Calculated properties

Measurements on Sb2S3 (Pnma) find a volume of 24.22 Å³/atom (128 K, diffraction). Calculations on stibnite Sb2S3 (Pnma) with PBE+D3(BJ) yield an average volume per atom of 23 Å³/atom.

Calculations on Bi2Sb2S3Te3 (Cm, no. 8) with PET-OMat-S+D3(BJ) (machine-learned potential) yield an average volume per atom of 29 Å³/atom.

With MACE-MPA-0 (machine-learned potential), we obtain for Pb2ZrTiO6 (P4mm, no. 99) an average volume per atom of 15 Å³/atom.

Measurements on As (R-3m) find a volume of 21.33 Å³/atom (78 K, diffraction). With rev-vdW-DF2, we obtain for gray As (R-3m, no. 166) an average volume per atom of 22 Å³/atom.

Calculations on CoIrSi2 (Pmn2_1, no. 31) with PBE+rVV10L yield an average volume per atom of 13 Å³/atom.

Calculations on Al3As2Sb (P3m1, no. 156) with DFT-PBE yield an average volume per atom of 26 Å³/atom.

Calculations on TiNiAl4 (Amm2, no. 38) with PET-OMat-S (machine-learned potential) yield an average volume per atom of 15 Å³/atom.

With DFT-r2SCAN, we obtain for Y2Hf2O7 (C2/m) an average volume per atom of 16 Å³/atom.

Calculations on Cs2KScH6 (Fm-3m, no. 225) with DFT-PBE yield an average volume per atom of 21 Å³/atom.

Calculations on Cu2InAl3 (Fmm2, no. 42) with DFT-PBE yield an average volume per atom of 16 Å³/atom.

With DFT-PBEsol, we obtain for MgZn5S2Se3Te (Pm, no. 6) an average volume per atom of 23 Å³/atom.

Experimentally, SiC (F-43m) has a volume of 10.35 Å³/atom (diffraction). Calculations on 3C-SiC (F-43m, no. 216) with DFT-PBE yield an average volume per atom of 11 Å³/atom.

Calculations on MgZr3Si4 (Imm2, no. 44) with PET-OMAD-S (machine-learned potential) yield an average volume per atom of 17 Å³/atom.

Calculations on Na4Ag2SbAs (Amm2, no. 38) with PET-MAD-S 1.6 (machine-learned potential) yield an average volume per atom of 24 Å³/atom.

Calculations on SnBiSbTe4 (R3m) with DFT (LDA) yield an average volume per atom of 32 Å³/atom.

With MACE-MPA-0 (machine-learned potential), we obtain for HfWO4 (Cmmm) (remark: doubtful: it relaxed to a cell whose proportions differ from the given one's by over 8%) an average volume per atom of 13 Å³/atom.